Computed values

PBEsol run on NbC (I4/mmm, tetragonal), tantalum-for-niobium substitution, -0.8% biaxial strain in the (001) plane, 1/16 doping finished: density of states within about 0.4 eV of the Fermi level = 0.352 states/eV per atom
LDA run on PdLi₂H₄ (I4/mmm, tetragonal), (101) surface, t_film = 14.7 Å finished: electron affinity = 4.23 eV
PBE run on NbTaC (P3m1, trigonal), neutral carbon monovacancy, 27-atom cell, chemical potentials of the pure elements finished: formation energy = 3.16 eV
PBE run on CdMg₅O₆ (C2/m, monoclinic) finished: lattice constant a = 10.21 Å, lattice constant b = 3.065 Å, lattice constant c = 8.744 Å
rev-vdW-DF2 run on cubic SiAs₂, tellurium-for-arsenic substitution, site fraction 1/16 finished: density of states within about 0.4 eV of the Fermi level = 0.228 states/eV per atom
PBE0 run on CoScLiH₅ (P4/nmm, tetragonal), hafnium-for-scandium substitution, site fraction 1/4 (remark: doubtful) finished: net spin moment of the cell = 0.500 μB, largest spin moment on one atom = 0.123 μB
PBE+D3 run on Sb₂Se₂Te (R3̄m, rhombohedral), neutral tellurium monovacancy, 35-atom cell, chemical potentials of the pure elements (remark: doubtful: it includes the strain energy of another functional's geometry) finished: formation energy = 1.58 eV
PBEsol run on Pd₃Ti₂ (Cmcm, orthorhombic), (001) surface, t_film = 4.6 Å finished: density of states within about 0.2 eV of the Fermi level = 0.969 states/eV per atom
PW91 run on C3Si (R3m), (11-20) surface, 4.3 Å film finished: ionization energy = 4.57 eV
PBE run on TiScN₂ (Pmmn, orthorhombic), (010) surface, t_film = 4.4 Å finished: calculated band gap = 0.00 eV
GFN1-xTB (tight binding) run on AlGa₃SbPAs₂ (Pm, monoclinic) finished: bulk modulus = 61 GPa
PBEsol run on orthorhombic-I HfO2 (Pbca) finished: lattice constant a = 5.135 Å, lattice constant b = 5.249 Å, lattice constant c = 10.07 Å, density = 10.30 g/cm³, mean distance to the nearest neighbour = 2.082 Å, mean distance from Hf to its 7 nearest neighbours = 2.130 Å; vs measured: a = 5.06, b = 10.017, c = 5.228 Å (diffraction, on the paper's own axes); HfO2 (phase not stated): density = 10.1 g/cm³